Simulation summary

PBE+D3(BJ) run on W2S3Se [P-6m2, no. 187] finished: lattice parameter a = 3.183 Å, lattice parameter c = 24.60 Å
DFT-LDA run on δ-tungsten mononitride [P-6m2, no. 187], (11-20) facet, slab thickness = 4.3 Å finished: work function = 4.68 eV; vs observed: WN (phase not stated): work function = 5 eV (capacitor top electrode material)
GGA-PBEsol run on NaSnP [P63mc], (11-20) surface, 7.9 Å film finished: computed bandgap energy = 0.97 eV; vs observed: bulk NaSnP (P63mc): optical gap = 0.95 eV (from a Tauc plot for an indirect gap, at an unstated temperature, by diffuse reflectance)
r²SCAN run on NaO4I [C2/c, no. 15], N_{O}, 1 in every 16 substituted (remark: doubtful) finished: largest atomic spin magnetic moment = 0.599 μ_B
PET-OMat-S (machine-learned potential) run on ZrSnN2Cl2, nanosheet finished: heat of formation = -1.08 eV per atom
GGA-PBE run on antifluorite Li2S [Fm-3m], (110) surface, 6.0 Å film finished: specific surface energy = 0.52 J/m^2
GGA-PBE run on CoPtNi [Imm2, no. 44], (010) facet, slab thickness = 7.3 Å finished: magnetization M = 1.03 μB/atom
GGA-PBE run on LaRu3Si2 [P6/mmm, no. 191], Ga_{Si}, Ga doping level: 25% finished: lattice parameter a = 5.672 Å, lattice parameter c = 3.679 Å, average nearest-neighbor distance at the 6-coordinate dopant site = 2.534 Å, per-atom volume change ΔV/V0 = 1.224 %
r²SCAN run on Ti4PtNi3Si4 [Pm, no. 6] finished: density of states within about 0.4 eV of the Fermi energy = 0.455 states/eV per atom
GGA-PBE run on yttrium pyrosilicate (Y2Si2O7), thin film exposing the (110) face, approx. thickness 11 Å, Se instead of the outermost O finished: ⟨dNN⟩ = 1.787 Å, thickness t measured between outermost atomic centres = 11.28 Å, separation between a replacement atom and the closest atom in the rest of the thin film = 2.293 Å
PET-OMAD-S (machine-learned potential) run on C49 zirconium disilicide, V_{Si}^0 (next to 2 Si and 6 Zr), 30-site supercell, μ_Si at the Si-rich limit finished: E_f = 1.28 eV
HSE run on chalcopyrite cadmium germanium arsenide (remark: doubtful: the step to a band edge, which was taken from another method's bands, may not hold here) finished: computed bandgap energy = 0.00 eV; vs observed: band gap = 0.53 eV (0 K)
WC run on GeCS4 [I-4], Sb substituting for Ge, 1 in 5 finished: net spin magnetisation per cell = 1 μ_B, largest atomic spin magnetic moment = 0.109 μ_B
PBE+D3(BJ) run on SnPtS4 [P2/m, no. 10], nanosheet, layer count 1 finished: heat of formation = -0.42 eV per atom
PBE0 run on MgCdO2 [P-4m2] (remark: doubtful: it includes the strain energy of another functional's geometry) finished: E_mix (ref. CdO and MgO, both F-43m) = 6.706 meV per atom
GGA-PBE run on Zr2SnPtS8 [C2/m, no. 12] finished: G_VRH = 22.75 GPa, E_VRH = 56.50 GPa, highest zone-center phonon frequency of the computed cell = 318.4 1/cm
SevenNet-0 (machine-learned potential) run on sodium bismuth fluoride (NaBiF4) [R-3m, no. 166], (11-20) facet, slab thickness = 4.1 Å finished: specific surface energy = 0.22 J/m^2
GGA-PBEsol run on rock-salt barium oxide [Fm-3m, no. 225], (001) facet, slab thickness = 14.0 Å finished: valence band maximum below the vacuum level = 3.17 eV; vs observed: BaO (Fm-3m): ionisation energy = 5 eV (photoemission threshold)
GGA-PBEsol run on RuCoNi [P3m1, no. 156], (11-20) facet, slab thickness = 5.1 Å finished: work function = 4.57 eV
PET-MAD-S 1.6 (machine-learned potential) run on Cu3SbSe4 [I-42m, no. 121], Ge_{Sb}, 1 in every 4 substituted finished: substitution energy = -0.69 eV
GGA-PBE run on zinc-blende InP [F-43m], (110) surface, 10.4 Å film finished: valence band maximum below the vacuum level = 5.16 eV; vs observed: ionisation energy = 5.69 eV (zincblende, (110) face, 300 K, photoemission)
DFT-LDA run on ZrTi5N6 [C2/m, no. 12], (010) facet, slab thickness = 9.2 Å (remark: doubtful: it includes the strain energy of another functional's geometry) finished: specific surface energy = 3.17 J/m^2
HSE run on PbMnCl2I2 [P2/m, no. 10], nanosheet, layer count 1 (remark: doubtful: the step to a band edge, which was taken from another method's bands, may not hold here) finished: EA = 3.15 eV
r²SCAN run on SnBiSbS4, nanosheet (remark: doubtful) finished: valence band maximum below the vacuum level = 6.03 eV